Formula  Space group  Case  experimental value  Method  Remark  Cell volume per atom [Å³/atom]
La<sub>2</sub>NiO<sub>4</sub>  I4/mmm, tetragonal  +3% strain applied along the [001] axis  unstrained La2NiO4 (I4/mmm): volume 13.61 Å³/atom (diffraction)  SevenNet-l3i5 (machine-learned potential)  not the ground state  14
LuNbO<sub>4</sub>  P2/c, monoclinic  -  -  MACE-MPA-0 (machine-learned potential)  -  12
C<sub>34</sub>H<sub>28</sub>N<sub>4</sub>  C2/m, monoclinic  -  volume 10.25 Å³/atom (296 K, diffraction)  r2SCAN+D3(BJ)  -  10
Cd6S2Se3Te  Cm  +0.8% biaxial strain in the (001) plane  -  PBEsol  -  28
Ba<sub>4</sub>Ta<sub>2</sub>O<sub>9</sub>  P6<sub>3</sub>/m, hexagonal  -1.2% strain applied along the [1-100] axis  unstrained Ba4Ta2O9 (P63/m): volume 17.83 Å³/atom (diffraction)  r2SCAN  -  18
Cs2KSnOF5  I4mm  -2.4% uniaxial strain along [110]  -  PBEsol  -  19
ThCu<sub>2</sub>Sb<sub>2</sub>  P-3m1, trigonal  -  -  PBEsol  -  23
Sn4SiCGe4  P1  +0.5% biaxial strain in the (001) plane  -  PET-OMAD-S (machine-learned potential)  -  24
Ba2Bi2O5  P21/c  at 4.5 GPa  -  PBEsol  -  17
In<sub>3</sub>AlSbP<sub>2</sub>As  Ima2, orthorhombic  -1% biaxial strain parallel to (001)  -  CHGNet 0.3.0 (machine-learned potential)  -  27
Sr3Ta2TiO9  P-3m1  -1.6% uniaxial strain along [11-20]  -  r2SCAN  -  13
Ba2BiSbO6  R-3  -0.5% biaxial strain in the (0001) plane  unstrained Ba2BiSbO6 (R-3): volume 15.66 Å³/atom (diffraction)  PBEsol  -  15
6H hexagonal perovskite Ba<sub>3</sub>SrTa<sub>2</sub>O<sub>9</sub>  -  +1.6% biaxial strain parallel to (0001)  unstrained Ba3SrTa2O9 (P63/m): volume 16.35 Å³/atom (diffraction)  r2SCAN  -  17
C14H10B2Cl4O4  P-1  -  -  rVV10  -  12
YPt3Ge  P4mm  -  -  r2SCAN  -  19
KInI3  R3  -  -  PBEsol  -  43